Simulation summary

| crystal | symmetry | case | method | remark | result | lab value |
|---|---|---|---|---|---|---|
| GaInO3 II | - | - | PBE | - | hole eff. mass (directional harmonic avg.) 1.622 mₑ | - |
| K2Au4CdS4 | Ibam | - | PBE | - | hole eff. mass (directional harmonic avg.) 1.377 mₑ | - |
| orthorhombic GeS | Pnma | - | LDA | - | hole eff. mass (directional harmonic avg.) 0.520 mₑ | hole mass = 2.44 m_e (orthorhombic layered, along c, 77 K, ARPES) |
| Li8SiGeO8 | Amm2 | +1% axial strain along [010] at fixed cross-section | PBE | - | hole eff. mass (directional harmonic avg.) 2.874 mₑ; strain-induced change in total energy 0.315 meV atom⁻¹; σ_uniaxial (tensile > 0) 1.617 GPa | - |
| AlGaIn2Se6 | Cm | - | PBE | - | hole eff. mass (directional harmonic avg.) 0.921 mₑ | - |
| AlGaScN3 | I4mm | +3% axial strain along [110] at fixed cross-section | PBE | - | hole eff. mass (directional harmonic avg.) 0.329 mₑ; strain-induced change in total energy 8.086 meV atom⁻¹; σ_uniaxial (tensile > 0) 8.320 GPa | - |
| CsPbI3 | I4/mcm | - | PBEsol | - | hole eff. mass (directional harmonic avg.) 0.184 mₑ | - |
| SiO2 | Ima2 | +1% biaxial strain in the (001) plane | r²SCAN | doubtful | hole eff. mass (directional harmonic avg.) 3.617 mₑ | - |
| LiInO2 | R-3m | - | PBE | doubtful | hole eff. mass (directional harmonic avg.) 1.166 mₑ | - |
| TiHfSiGeO8 | I-4m2 | - | PBE | - | hole eff. mass (directional harmonic avg.) 2.176 mₑ | - |
| SnGeSSe | - | nanosheet | PBEsol | - | hole eff. mass (directional harmonic avg.) 0.196 mₑ | - |
| ZnCa2O3 | Immm | - | PBEsol | doubtful | hole eff. mass (directional harmonic avg.) 1.080 mₑ | - |
| Pb4Sn2P2O13 | Imm2 | on the lattice of Pb4Sn2Sb2O13 | PBE | - | hole eff. mass (directional harmonic avg.) 1.250 mₑ | - |
| HfSSe | - | nanosheet | PBEsol | - | hole eff. mass (directional harmonic avg.) 0.197 mₑ | - |
| TiZrBa2O6 | P4/mmm | +3.6% [100]/[001] shear strain | optB88-vdW | - | hole eff. mass (directional harmonic avg.) 1.315 mₑ | - |
| PbAl2TiO6 | R32 | at 6 GPa | PBE | - | hole eff. mass (directional harmonic avg.) 1.657 mₑ | - |
| GaInN2 | P3m1 | uniaxial strain ε = +1.5% along [1-100] | revPBE+D3(BJ) | - | hole eff. mass (directional harmonic avg.) 0.166 mₑ; strain-induced change in total energy 1.426 meV atom⁻¹; σ_uniaxial (tensile > 0) 2.811 GPa | - |
| AlGa3P4 | Amm2 | P = 3 GPa | PBEsol | - | hole eff. mass (directional harmonic avg.) 0.246 mₑ | - |
| ZnSnO2 | P4mm | - | LDA | doubtful | hole eff. mass (directional harmonic avg.) 0.967 mₑ | - |
| ZnSnGe2N4 | Cm | - | r²SCAN | - | hole eff. mass (directional harmonic avg.) 0.836 mₑ | - |
| AuCuI2 | P3m1 | - | WC | - | hole eff. mass (directional harmonic avg.) 0.283 mₑ; G_Hill 8.61 GPa; Young's modulus E in the Hill approximation 24.12 GPa; second-order elastic constant C11 48.61 GPa; second-order elastic constant C12 32.62 GPa | - |
| GeSi4C5 | I-4 | uniaxial strain ε = -1% along [110] | LDA | - | hole eff. mass (directional harmonic avg.) 0.516 mₑ; strain-induced change in total energy 1.332 meV atom⁻¹; σ_uniaxial (tensile > 0) -4.116 GPa | - |
| Zr2AlLiO6 | Pmm2 | - | PBEsol | doubtful | hole eff. mass (directional harmonic avg.) 1.902 mₑ | - |
| alpha-NaS | - | - | PBE+D4 | - | hole eff. mass (directional harmonic avg.) 1.070 mₑ | - |
| Ta3Al3N8 | Pm | - | PBEsol | - | hole eff. mass (directional harmonic avg.) 2.842 mₑ | - |
| GaInS2 | - | nanosheet, fixed InGaSe2 cell | r²SCAN | doubtful | hole eff. mass (directional harmonic avg.) 1.935 mₑ | - |
| SrMg2N2 | P4mm | -1% uniaxial strain along [100] | TPSS | - | hole eff. mass (directional harmonic avg.) 1.189 mₑ | - |
| GeSiN2O | Cc | -3% biaxial strain in the (010) plane | PBEsol | - | hole eff. mass (directional harmonic avg.) 2.132 mₑ; mean biaxial stress (tension positive) -7.945 GPa | - |
| Ti2ZrBa3O9 | Cmm2 | +1.6% biaxial strain parallel to (100) | PBEsol | doubtful | hole eff. mass (directional harmonic avg.) 1.255 mₑ | - |
| VSe | Cmcm | - | PBEsol | doubtful: the gap is so narrow that the bands may be inverted | hole eff. mass (directional harmonic avg.) 0.349 mₑ | - |
| Sn3GeO8 | Cmmm | +2% axial strain along [010] at fixed cross-section | PBE | - | hole eff. mass (directional harmonic avg.) 1.593 mₑ | - |
| TiZrSn2O6 | Amm2 | - | RPBE | doubtful | hole eff. mass (directional harmonic avg.) 0.637 mₑ | - |